Calculated properties

Q: What does MEAM (force field) give for L10 NiCu (space group P4/mmm) (+1% strain applied along the [110] axis)?
A: The volume is 11 Å³/atom.

Task: estimate the r2SCAN meta-GGA result for KCo₂Zn₉ (space group P6/mmm).
Answer: volume 17 Å³/atom

Task: estimate the MACE-MPA-0 (machine-learned potential) result for TiMn₃O₆ (space group R3).
Answer: volume 11 Å³/atom

Q: What does r2SCAN meta-GGA give for Y₃Sc₃FeSb₂ (space group Amm2)?
A: The volume is 24 Å³/atom.

Q: What does DFT (PBEsol) give for Mg₄ZnCdO₆ (space group Pm)?
A: The volume is 10 Å³/atom.

Task: estimate the PET-OMAD-S (machine-learned potential) result for ordered Sc₀.₇₅Al₀.₂₅N (space group R3̄m) (-2% strain applied along the [112̄0] axis).
Answer: volume 10 Å³/atom

Q: What does r2SCAN meta-GGA give for PbZnSe₂ (space group R3̄m) (external pressure of 1 GPa)?
A: The volume is 23 Å³/atom.

Task: estimate the r2SCAN meta-GGA result for HgS (space group P6₃mc) (+2% strain applied along the [112̄0] axis).
Answer: volume 26 Å³/atom
In the lab, unstrained HgS (F-43m) shows a volume of 25.05 Å³/atom (diffraction).

Q: What does LAK give for CsCl-type RhAl?
A: The volume is 14 Å³/atom.

Q: What does PET-OMat-S (machine-learned potential) give for SrSi₂ (space group P4₃32)?
A: The volume is 24 Å³/atom.
Experiment gives it a volume of 23.26 Å³/atom (diffraction).

Task: estimate the PET-OMAD-S (machine-learned potential) result for cubic Y₂O₃ (space group Ia3̄) ((001) biaxial strain, ε = -2%).
Answer: volume 14 Å³/atom
Experimentally, unstrained Y2O3 (Ia-3) has a volume of 14.87 Å³/atom (diffraction).

Q: What does DFT (PBEsol) give for BaNiSTe (space group Pmm2) (external pressure of 4 GPa)?
A: The volume is 23 Å³/atom.

Task: estimate the MEAM (force field) result for C3Si2 (space group R3m).
Answer: volume 9 Å³/atom

Task: estimate the PET-OMat-S (machine-learned potential) result for Sc₂InN₃ (space group P3̄m1).
Answer: volume 12 Å³/atom

Q: What does DFT (PBEsol) give for ScGa₃O₆ (space group Cm)?
A: The volume is 11 Å³/atom.

Q: What does PBE+U give for Sr2NiSn3O9 (space group Fmm2)?
A: The volume is 13 Å³/atom.